Experimentally, GaAs (F-43m) has a volume of 22.59 Å³/atom (diffraction). According to MS2, zinc-blende GaAs has a V/N of 22.5 Å^3/atom.
As measured, unstrained GaCuO2 (R-3m) has a band gap of 2.55 eV (powder, optical absorption). At the HSE06 level, 3R-GaCuO2 (biaxial ε∥ = +2%, (0001) plane) shows a calculated band gap Eg of 2.31 eV.
As measured, BN (F-43m) has a volume of 5.91 Å³/atom (diffraction). According to PBEsol, cubic BN (Fm-3m) has a V/N of 5.3 Å^3/atom.
In experiments on unstrained PbSb2O6 (P-31m), the volume is 14.49 Å³/atom (diffraction). At the PET-MAD-S 1.6 (machine-learned potential) level, rosiaite-type PbSb2O6 (biaxial ε∥ = -1%, (0001) plane) shows a V/N of 14.7 Å^3/atom.
Experimentally, ZrSiO4 (I41/amd) has a C44 of 113.1 GPa (single crystal, 295 K, adiabatic), a Poisson's ratio of 0.25 (zircon, 298 K), a longitudinal speed of sound of 8.935 km/s (zircon, single crystal, 298 K, Hill average from single-crystal elastic constants, ultrasonic pulse), a transverse speed of sound of 4.828 km/s (zircon, single crystal, 298 K, Hill average from single-crystal elastic constants, ultrasonic pulse) and a Debye temperature of 718 K (single crystal, from elastic constants, mean sound speed from measured single-crystal elastic constants). According to PET-OMAD-S (machine-learned potential), tetragonal ZrSiO4 (I41/amd) has an elastic tensor component C44 of 101.4 GPa, a Poisson's ratio νH in the Hill approximation of 0.297, a speed of sound (longitudinal, polycrystalline) of 8.603 km/s, a speed of sound (shear waves, polycrystal) of 4.622 km/s and a θD from the mean sound velocity of 692.9 K.
At the LDA level, InAl2P2Sb (I-4m2) (remark: doubtful) shows an effective mass of electrons of 0.37 m₀.
At the PET-OMAD-S+D3(BJ) (machine-learned potential) level, rhombohedral ordered Ga0.5Al0.5N (R3m) (uniaxial strain ∥ [1-100]: -1%) shows a ΔE vs. the undeformed cell of 0.971 meV per atom and a stress along the uniaxial loading direction (positive for tension) of -2.856 GPa.
At the rSCAN level, hexagonal CuLi2P (P63/mmc) (remark: doubtful: it includes the strain energy of another functional's geometry) shows a formation enthalpy of -0.63 eV atom⁻¹.
Experiment gives Na2Se (Fm-3m) a volume of 26.31 Å³/atom (diffraction). According to MACE-MPA-0 (machine-learned potential), antifluorite Na2Se has a V/N of 26.7 Å^3/atom.
Measurements on unstrained PbTiO3 (P4mm) find a volume of 12.67 Å³/atom (158 K, diffraction). At the PBEsol level, tetragonal PbTiO3 (P4mm) (+0.8% biaxial strain in the (001) plane) shows a V/N of 12.6 Å^3/atom.
At the r2SCAN level, trigonal ordered Mg0.5Zn0.5Se (P3m1) shows an effective mass of electrons of 0.16 m₀.
According to rev-vdW-DF2, rhombohedral AlGaO3 (R3m) (biaxial ε∥ = +0.5%, (0001) plane) (remark: doubtful) has a Tr(κL)/3 at 300 K of 4.048 W/mK, a κL (⊥ c, 300 K) of 4.983 W/mK, a phonon thermal conductivity along the c-axis at 300 K of 2.176 W/mK and a directionally averaged lattice thermal conductivity at 300 K without isotope scattering of 4.054 W/mK.
At the SCAN level, anhydrite (CaSO4) (Cmcm) shows a calculated minimum direct band gap of 7.326 eV.
According to PBEsol, cubic Na4I3F (Pm-3m) has a formation enthalpy of -1.55 eV atom⁻¹.
According to PBEsol, tetragonal NbWGeSi3 (P4mm) (remark: without LO-TO splitting) has a highest phonon wavenumber at q = 0 (without LO–TO splitting) of 407 cm-1.
At the revPBE level, alpha-B6O (remark: doubtful) shows a harmonic mean of the directional hole effective masses of 0.544 m₀.
When HfB2 (P6/mmm) is measured, the volume is 9.90 Å³/atom (diffraction). According to SevenNet-0 (machine-learned potential), AlB2-type HfB2 (P6/mmm) has a V/N of 10.0 Å^3/atom.
Experiment gives ZnSe (F-43m) a shear modulus of 29.1 GPa and a longitudinal speed of sound of 4.27 km/s (298 K). Experiment gives ZnSe (cubic, F-43m) a Young's modulus of 67.2 GPa. Experiment gives ZnSe (sphalerite, F-43m) a Poisson's ratio of 0.28 (CVD material). According to PBEsol, B1 ZnSe has a mean carrier speed at the Fermi energy of 5.138 10⁵ m/s, a modulus of rigidity (Hill average) of 38.48 GPa, a Young's modulus (Voigt–Reuss–Hill average) of 100.0 GPa, a ΔE relative to the ZB phase of 258.0 meV per atom, a Poisson's ratio νH in the Hill approximation of 0.299 and a speed of sound (longitudinal, polycrystalline) of 4.535 km/s.
At the PBEsol level, tetragonal Al2GaN3 (I4/mmm) (biaxial ε∥ = -0.75%, (100) plane) shows a lattice parameter c of 12.26 angstrom, a crystal density of 5.343 g cm⁻³, a mean nearest-neighbor separation of 2.017 angstrom, a minimum first-shell distance around Ga of 2.050 angstrom, a largest Ga–ligand distance in the first coordination shell of 2.075 angstrom and a strain along the (100) plane normal of 0.265 %.
According to PBE, tetragonal BGaP2 (P-4m2) has a V/N of 16.1 Å^3/atom.
According to MACE-MPA-0 (machine-learned potential), ScGaAlN3 (P3m1) has an elastic tensor component C44 of 97.50 GPa, a Poisson's ratio νH in the Hill approximation of 0.285, a speed of sound (longitudinal, polycrystalline) of 8.575 km/s, a speed of sound (shear waves, polycrystal) of 4.705 km/s and a θD from the mean sound velocity of 726.4 K.
According to LDA, fluorite-type Al2Pt (Fm-3m) has a density of states within about 0.2 eV of the Fermi energy of 0.385 states/eV per atom and a mean carrier speed at the Fermi energy of 10.12 10⁵ m/s.
According to PBE+SOC, tetragonal TaW2 (I4/mmm) has a density of states within about 0.2 eV of the Fermi energy of 0.435 states/eV per atom and a mean carrier speed at the Fermi energy of 7.185 10⁵ m/s.
According to PBEsol, hexagonal ordered Hf0.5Ti0.5N (P-6m2) has an elastic tensor component C33 of 605.9 GPa, an elastic tensor component C44 of 107.3 GPa, an orientationally averaged unscreened plasma frequency of 4.350 eV, a bare in-plane plasma frequency ωp,ab of 3.390 eV, an unscreened plasma frequency along c of 5.812 eV and an orientationally averaged ρλ figure of merit of 14.50 10⁻¹⁶ Ω m².
Experimentally, unstrained C (Fd-3m) has a volume of 5.67 Å³/atom (323 K, diffraction). At the AIREBO (force field) level, cubic diamond (C) (biaxial ε∥ = -1.6%, (001) plane) shows a V/N of 5.5 Å^3/atom.
According to PBEsol, rhombohedral GeC (R-3m) (under uniaxial strain of +2.4% in the [0001] direction, other dimensions fixed) has a mean nearest-neighbor separation of 1.788 angstrom, a minimum first-shell distance around Ge of 2.003 angstrom and a largest Ge–ligand distance in the first coordination shell of 2.003 angstrom.
In the lab, SrCl2 (Fm-3m) shows a band gap of 7.5 eV (Cl K and L2). At the GW (G₀W₀@LDA) level, fluorite-type SrCl2 (Fm-3m) shows a calculated band gap Eg of 7.73 eV.
At the PBEsol level, cubic AlB3N4 (P-43m) (+2.25% shear, axes [110] and [001]) shows a modulus of rigidity (Hill average) of 243.4 GPa, a Young's modulus (Voigt–Reuss–Hill average) of 580.7 GPa, a ΔE vs. the undeformed cell of 3.255 meV per atom, a shear stress τ of 6.652 GPa and a Poisson's ratio νH in the Hill approximation of 0.193.
According to r2SCAN, tetragonal Pd2CaSi2 (I4/mmm) has a density of states within about 0.2 eV of the Fermi energy of 0.496 states/eV per atom, an orientationally averaged unscreened plasma frequency of 5.414 eV, a bare in-plane plasma frequency ωp,ab of 5.320 eV, an unscreened plasma frequency along c of 5.596 eV, an orientationally averaged ρλ figure of merit of 10.83 10⁻¹⁶ Ω m² and a basal-plane resistivity scaling figure of merit (ρ0λ) of 10.52 10⁻¹⁶ Ω m².
According to PBEsol, LaCu2 (P6/mmm) has a θD from the mean sound velocity of 204.4 K.
According to GW (G₀W₀@PBEsol), YNiSb (F-43m) (+2.4% biaxial strain in the (001) plane) has a calculated band gap Eg of 0.66 eV.
At the EAM (force field) level, rhombohedral Al2W3Ti3 (R32) shows an elastic tensor component C44 of 86.63 GPa, a Poisson's ratio νH in the Hill approximation of 0.344, a speed of sound (longitudinal, polycrystalline) of 5.418 km/s, a speed of sound (shear waves, polycrystal) of 2.639 km/s and a θD from the mean sound velocity of 340.7 K.